{"formula": "wurtzite boron nitride", "xc": "PBEsol0", "calculated minimum direct band gap [eV]": 10.58, "experiment": "BN (hexagonal (h-BN), P63/mmc): smallest direct gap 6.4 eV (film, 300 K, photocurrent spectroscopy)"}
{"formula": "hafnium(IV) nitride (Hf₃N₄)", "sg": "I4̄3d, No. 220", "xc": "DFT-PBEsol", "average volume per atom [Å3/atom]": 15.1}
{"formula": "ordered Cd₀.₅Hg₀.₅Se", "sg": "P4̄m2, No. 115", "case": "(001)-plane biaxial strain: -1.5%", "xc": "DFT (LDA)", "lowest q = 0 optical phonon frequency ν_opt (minus sign if imaginary) [1/cm]": 22.25}
{"formula": "ordered AlP₀.₂₅As₀.₇₅", "sg": "Amm2, No. 38", "case": "shear strain of +5.4% between the [001] and [010] directions", "xc": "DFT-PBEsol", "E(ε) − E(0) [meV per atom]": 10.79, "τ [GPa]": 2.873}
{"formula": "SnCSi₂O₈", "sg": "C2, No. 5", "case": "(010)-plane biaxial strain: +3%", "xc": "DFT-PBE", "lattice constant a [angstrom]": 6.766, "b [angstrom]": 6.433, "lattice parameter c [angstrom]": 7.342, "mass per unit volume [g/cm³]": 3.273, "average nearest-neighbor distance ⟨dNN⟩ [angstrom]": 1.568, "minimum distance from Sn to its nearest neighbors [angstrom]": 1.965}
{"formula": "AlNb₂C MAX phase", "sg": "P6₃/mmc, No. 194", "case": "(0001)-plane biaxial strain: +0.75%", "xc": "PET-OMat-S (machine-learned potential)", "average volume per atom [Å3/atom]": 14.9}
{"formula": "FePtNi", "sg": "P3m1", "case": "+2% biaxial strain in the (0001) plane, other dimensions held", "xc": "DFT-PBEsol", "DOS within ~0.2 eV of EF [states/eV per atom]": 0.909, "average Fermi velocity [10⁵ m/s]": 3.868, "spin polarization ratio near the Fermi energy [%]": -58.98, "maximum local spin moment [Bohr magnetons]": 2.867, "E(ε) − E(0) [meV per atom]": 15.42, "average in-plane stress (tensile positive) [GPa]": 10.09}
{"formula": "InAlPAs", "sg": "Pmm2", "case": "at 0.5 GPa", "xc": "PET-OMAD-S (machine-learned potential)", "average volume per atom [Å3/atom]": 23.9}
{"formula": "NiSi3P4", "sg": "I-42m", "case": "at 6 GPa", "xc": "GW (G₀W₀@PBEsol)", "calculated minimum direct band gap [eV]": 0.826}
{"formula": "Hf2Ti3SiCN3", "sg": "Imm2", "xc": "DFT-PBEsol", "average volume per atom [Å3/atom]": 12.6}
{"formula": "ordered GaTe₀.₅Se₀.₅", "sg": "P3m1, No. 156", "case": "under biaxial strain of +1.6% in the (0001) plane, other dimensions fixed", "xc": "r²SCAN+D3(BJ)", "calculated VBM–CBM gap [eV]": 0.55, "experiment": "GaTe0.5Se0.5 (alloy, monoclinic, C2/m): band gap 1.8 eV (nanostructure, photoluminescence)"}
{"formula": "molybdenum disulfide (MoS₂)", "case": "nanosheet, in the unit cell of MoSe₂", "xc": "DFT-r2SCAN", "EA [eV]": 5.06}
{"formula": "GeGa2Te4", "sg": "I-4m2", "xc": "PET-MAD-S 1.6 (machine-learned potential)", "average volume per atom [Å3/atom]": 27.8}
{"formula": "Co₂Rh", "sg": "P6̄m2, No. 187", "case": "uniaxial strain ε = +2% along [0001]", "xc": "DFT-PBE", "net magnetic moment μ [μB/atom]": 1.38}
{"formula": "Ti₂HfPb₃O₉", "sg": "P4/mmm, No. 123", "xc": "DFT-PBE", "mass per unit volume [g/cm³]": 8.728, "average nearest-neighbor distance ⟨dNN⟩ [angstrom]": 2.149, "lattice constant a [angstrom]": 4.056, "lattice parameter c [angstrom]": 12.03, "mean bond length between the Hf site and its 6 nearest neighbours [angstrom]": 2.061}
{"formula": "NbVAg₂O₆", "sg": "Fm3̄m, No. 225", "case": "in the unit cell of Na₂VNbO₆", "xc": "DFT (LDA)", "orientationally averaged effective hole mass (harmonic average) [m_e]": 1.522}